Simulation summary

Task: estimate the HSE06 result for Au2NiGa in P4/mmm (on the lattice of Ir2NiGa).
Answer: net magnetic moment 0.02 μB per atom

Q: What does WC give for Ti4Co3Cu in Pmmm (remark: doubtful: the result may owe much to the strain of another method's geometry)?
A: The net magnetic moment is 0.19 μB per atom.

Q: What does PBEsol give for NaErO2 in I41/amd, no. 141?
A: The net magnetic moment is 0.75 μB per atom.

Q: What does r2SCAN give for ilmenite NiTiO3 in R-3 (-1.5% uniaxial strain along [0001]) (remark: not the ground state)?
A: The net magnetic moment is 0.40 μB per atom.
In experiments on unstrained NiTiO3 (R-3), the saturation moment per atom is 0.446 μB (in a saturating field, 1.5 K, pulsed-field magnetisation).

Q: What does PBEsol give for ScTiFe4 in F-43m, no. 216 (remark: doubtful)?
A: The net magnetic moment is 0.89 μB per atom.

Q: What does WC give for WFeCoSi in F-43m, no. 216 (on the lattice of NbFeCoSi)?
A: The net magnetic moment is 0.61 μB per atom.

Task: estimate the HSEsol result for CuAu-I-type PtMn (+2.25% biaxial strain in the (110) plane).
Answer: net magnetic moment 0.00 μB per atom

Q: What does optB86b-vdW give for InGaAlVAs4 in Pm?
A: The net magnetic moment is 0.25 μB per atom.

Task: estimate the HSE06 result for Mn2FeSn3 in Cmmm.
Answer: net magnetic moment 1.70 μB per atom

Task: estimate the r2SCAN+D3(BJ) result for SnHfV2S8 in P2/m, no. 10.
Answer: net magnetic moment 0.17 μB per atom

Q: What does LDA give for CrCo2Al in I4/mmm, no. 139?
A: The net magnetic moment is 0.75 μB per atom.
When CrCo2Al (Fm-3m) is measured, the saturation moment per atom is 0.325 μB (low temperature compared to Tc, SQUID magnetometry).

Task: estimate the r2SCAN result for Fe2AlGa3O8 in R-3m, no. 166 (remark: not the ground state).
Answer: net magnetic moment 0.57 μB per atom

Q: What does LDA give for MnIrPtAu in Pmmm, no. 47 (on the lattice of TiIrPtAu)?
A: The net magnetic moment is 0.94 μB per atom.

Task: estimate the WC result for CuAl2-type Fe2B.
Answer: net magnetic moment 1.21 μB per atom
When it is measured, the saturation moment per atom is 1.27 μB (0 K, absolute saturation).

Q: What does LDA+U give for CrGa2Te4 in P-3m1, no. 164?
A: The net magnetic moment is 0.55 μB per atom.

Q: What does r2SCAN+rVV10 give for MnAl2Te4 in I-42m (+3.38% shear strain between [001] and [110])?
A: The net magnetic moment is 0.00 μB per atom.

Task: estimate the LDA result for NbMnTe4 in P2/m (on the lattice of IrMnTe4).
Answer: net magnetic moment 0.59 μB per atom

Task: estimate the BEEF-vdW result for NbVAu2Al2 in C2/m, no. 12.
Answer: net magnetic moment 0.30 μB per atom

Q: What does PBEsol give for Fe2P2O7 in C2/m, no. 12?
A: The net magnetic moment is 0.73 μB per atom.

Q: What does PBEsol give for BeMn2O3 in Imm2, no. 44 (on the lattice of BeZn2O3)?
A: The net magnetic moment is 1.64 μB per atom.

Q: What does PBEsol give for Sc3Co2Sn in P4/mmm, no. 123?
A: The net magnetic moment is 0.05 μB per atom.

Q: What does HSE06 give for TiN in P-6m2, no. 187?
A: The net magnetic moment is 0.47 μB per atom.

Q: What does DD-r2SCANH give for Ni4SnSiO8 in F-43m, no. 216?
A: The net magnetic moment is 0.57 μB per atom.

Task: estimate the AM05 result for NiPtF6 in R-3, no. 148.
Answer: net magnetic moment 0.25 μB per atom
As measured, it has a saturation moment per atom of 0.136 μB (LiSbF6 type, 4.2 K, magnetization vs 1/H).

Q: What does PBE0 give for Sr3Mg2CoO6 in C2, no. 5?
A: The net magnetic moment is 0.25 μB per atom.

Q: What does LDA give for TaCo3S4 in P-43m, no. 215 (remark: not the ground state)?
A: The net magnetic moment is 0.69 μB per atom.

Q: What does OFR2 give for OsAgO4 in I-4, no. 82?
A: The net magnetic moment is 0.15 μB per atom.

Task: estimate the vdW-DF2 result for ilmenite-type MnIrO3 (remark: not the ground state).
Answer: net magnetic moment 0.00 μB per atom

Q: What does HSE06 give for FeNiPt8 in P2/m, no. 10?
A: The net magnetic moment is 0.81 μB per atom.

Task: estimate the MS2 result for Mn2STe in Pmn21, no. 31 (at 1.5 GPa).
Answer: net magnetic moment 2.50 μB per atom

Task: estimate the mBEEF result for Mn2RhB2 in Cmmm, no. 65.
Answer: net magnetic moment 1.33 μB per atom

Task: estimate the r2SCAN-L result for cubic perovskite BaFeO3 (+2.4% biaxial strain in the (111) plane, other dimensions held).
Answer: net magnetic moment 0.76 μB per atom
When unstrained BaFeO3 (cubic perovskite, Pm-3m) is measured, the saturation moment per atom is 0.7 μB (powder, in a saturating field, magnetisation).